First-principles data

spinel Y2CdSe4 | PBE0@PBE | calculated Eg 2.17 eV
tetragonal rutile SnO2 (100), thickness t = 9.7 Å | HSE06@PBE (remark: doubtful: the step to a band edge, which was taken from another method's bands, may not hold here) | calculated Eg 2.82 eV; vs measured: SnO2 (P42/mnm): band gap 3.7 eV (n-type)
orthorhombic ZnGeN2 (Pna2_1, #33) | PBEsol | calculated Eg 1.64 eV; vs measured: band gap 3.4 eV (beta-NaFeO2-type orthorhombic, powder, UV-vis diffuse reflectance)
tetragonal La2O2Te (101) (I4/mmm, #139), thickness t = 3.9 Å | HSE06 | calculated Eg 2.60 eV